Calculated properties

formula & symmetry & method & result & measured \\
\hline
rhombohedral sodium magnesium fluoride & R3c, no. 161 & r2SCAN+U & energy of formation -3.52 eV per atom & NaMgF3 (Pnma): formation enthalpy -1716 kJ/mol (298 K) \\
NaCrSiO4 & Imma & r2SCAN+U & density 4.09 g/cm³; energy above competing phases 167 meV/atom & - \\
triclinic CoHfF6 & P-1, no. 2 & r2SCAN+U & density 4.96 g/cm³; energy above competing phases 15 meV/atom & - \\
trigonal UCu2As2 & P-3m1, no. 164 & r2SCAN & largest atomic moment 2.08 μB; size of the spin polarisation at Fermi level 67 % & - \\
(PCl3)(P4O10) & R3 & r2SCAN+D4 & density 2.08 g/cm³; energy above competing phases 76 meV/atom & - \\
cubic Ba2UZrO6 & Fm-3m, no. 225 & r2SCAN & energy of formation -3.48 eV per atom & - \\
tetragonal UMn2Ge2 & I4/mmm, no. 139 & PBE & net moment 0.26 μB per atom & net moment 1.2 μB/atom (roughly, at a low temperature, by pulsed-field magnetisation, on a single crystal) \\
Li4SnS4 & P42/nmc & r2SCAN & energy of formation -1.19 eV per atom & - \\
Ca4PtAuN2 & Amm2 & r2SCAN & volume 19.3 Å³ per atom & - \\
orthorhombic IrGe & Pnma, no. 62 & PBE & net moment 0.00 μB per atom & - \\
orthorhombic MgFeVO4 & Imma, no. 74 & r2SCAN+U & volume 10.5 Å³ per atom & - \\
tetragonal ZnMn2O3 & I-4m2, no. 119 & r2SCAN & energy of formation -1.81 eV per atom & - \\